DFT results

DFT-PBEsol run on In1 Pd1 Sc1 (Cmcm) finished: electronic density of states near the Fermi level (within about 0.2 eV) = 0.498 states/eV per atom, Hill shear modulus = 30.24 GPa, Hill-averaged Young's modulus = 82.92 GPa, direction-averaged Drude plasma frequency = 4.866 eV, in-plane Drude plasma frequency = 4.154 eV, bare c-axis plasma frequency ωp,c = 6.044 eV
WC run on As1 B2 Sb1 (R3m), +2.4% equibiaxial strain in (0001) finished: V/N = 16.8 A^3/atom
DFT-r2SCAN run on Ga2 P1 Sb1 (R3m), +1.2% equibiaxial strain in (0001) finished: lattice parameter along the a axis = 4.151 Å, lattice parameter c = 40.01 Å, density = 4.877 g/cm³, mean nearest-neighbour (NN) spacing = 2.463 Å, shortest Sb nearest-neighbour distance = 2.587 Å, longest Sb–X distance (X = first-shell neighbor) = 2.657 Å
DFT-r2SCAN run on Al5 Ir1 Pt4 (P4/m) (remark: doubtful) finished: electronic density of states near the Fermi level (within about 0.2 eV) = 0.295 states/eV per atom
DFT-r2SCAN run on Nb2 O5 (C2/m), -0.8% [100] uniaxial strain finished: ΔE vs. the undeformed cell = 0.127 meV per atom, uniaxial stress σ (positive in tension) = -0.297 GPa
DFT-r2SCAN run on Ti4TaNbMo6 (Cm) finished: Nb–neighbour distance averaged over the 14 closest atoms = 2.952 Å, Ta–neighbour distance averaged over the 14 closest atoms = 2.950 Å
DFT-r2SCAN run on Au2 Ba1 O2 Se2 Sn1 (C2) finished: me* = 0.47 m0
DFT (LDA) run on Cd1 Pd2 Pt1 (P4/mmm) finished: electronic density of states near the Fermi level (within about 0.2 eV) = 0.855 states/eV per atom
DFT-r2SCAN run on ScIn4N5 (I-4m2) finished: me* = 0.11 m0
DFT-r2SCAN run on InAl2N3 (P3m1), +2.25% biaxial strain in the (10-10) plane finished: V/N = 12.4 A^3/atom
r2SCAN+D3(BJ)-ATM run on Ir1 Na1 S2 (R-3m) (remark: without LO-TO splitting) finished: ω_max(Γ) = 350 cm-1
DFT (LDA) run on Zr2CS MAX phase (P63/mmc), -3% equibiaxial strain in (10-10) finished: electronic density of states near the Fermi level (within about 0.2 eV) = 0.179 states/eV per atom
PET-MAD-S 1.6 (machine-learned potential) run on Cu2 La1 Sb2 Sr1 (P-3m1) finished: compression modulus = 58 GPa
DFT-HSE06 run on Sr2Si3Al (P-6m2) finished: Hill shear modulus = 30.43 GPa, Hill-averaged Young's modulus = 76.32 GPa, C11 = 96.07 GPa, C12 = 54.76 GPa, C13 = 23.63 GPa, C33 = 79.68 GPa
MACE-MPA-0 (machine-learned potential) run on PdPtF6 (R-3), +1% uniaxial strain along [0001] finished: V/N = 14.6 A^3/atom; vs experiment: unstrained PdPtF6 (R-3): volume 13.11 Å³/atom (diffraction)
DFT (LDA) run on Au1 In1 Pd2 (Pmm2) finished: V/N = 16.0 A^3/atom
DFT-HSE06 run on Rb1 S2 Y1 (P63/mmc), +2.25% (10-10) biaxial strain, out-of-plane dimension fixed finished: mean nearest-neighbour (NN) spacing = 2.930 Å, shortest S nearest-neighbour distance = 2.775 Å, longest S–X distance (X = first-shell neighbor) = 2.799 Å
r2SCAN-L run on Cd1 Co2 N1 Ni1 (P4/mmm) finished: V/N = 11.4 A^3/atom
DFT-PBEsol run on Ca2 La1 O6 Ta1 (C2/m) finished: me* = 0.78 m0
PET-OMAD-S (machine-learned potential) run on Ag1 Ga1 Y2 (Fm-3m) (remark: without LO-TO splitting) finished: ω_max(Γ) = 153 cm-1
r2SCAN+D3(BJ) run on Ca1 Cu2 Ge1 Te4 (I-42m) (remark: doubtful: it includes the strain energy of another functional's geometry) finished: formation energy per atom = -0.44 eV atom⁻¹
DFT-HSE06 run on Br1 Cl1 Cs1 (C2/m) finished: highest Γ-point phonon frequency of the simulation cell = 261.4 cm-1
vdW-DF run on Co6 Cr1 Mo2 Zn3 (Cmmm), in the CrMo2Ir6Zn3 lattice finished: electronic density of states near the Fermi level (within about 0.4 eV) = 1.171 states/eV per atom
OFR2 run on Nb1 Ni2 (Fd-3m) finished: formation energy per atom = -0.20 eV atom⁻¹